ordered HgSe₀.₅Te₀.₅ [P-4m2, tetragonal], on the lattice of Cd2SeTe | hybrid DFT (HSE06) | calculated band gap: 0.00 eV
ordered GaTe₀.₅Se₀.₅ [P-6m2, hexagonal] | hybrid DFT (HSE06) | calculated band gap: 0.74 eV [experimental value: GaTe0.5Se0.5 (alloy, monoclinic, C2/m): band gap = 1.8 eV (nanostructure, photoluminescence)]
SrBaOSe [P4/mmm, tetragonal], at 6 GPa | vdW-DF-C09 | calculated band gap: 1.55 eV
HgCd₂BeTe₄ [Pm, monoclinic] | DFT (PBE) | calculated band gap: 0.56 eV